DFT-HSE06 predicts that LaCoGe3 in I4mm has a Debye temperature of 368 K.

DFT-HSE06 predicts that As<sub>2</sub>LaPd<sub>2</sub> in I4/mmm has a Debye temperature of 289 K. Experimentally, As2LaPd2 (I4/mmm) has a Debye temperature of 261 K (calorimetric, low-temperature specific heat).

HSEsol predicts that zinc-blende CdS in F-43m has a Debye temperature of 228 K. Experiment gives CdS (wurtzite, P63mc) a Debye temperature of 215 K (calorimetric, low-temperature limit).

DFT-HSE06 predicts that C<sub>2</sub>LuNi in Amm2 has a Debye temperature of 509 K. Experimentally, C2LuNi (monoclinic CDW superstructure, Cm) has a Debye temperature of 500 K (single crystal, calorimetric, low temperature specific heat).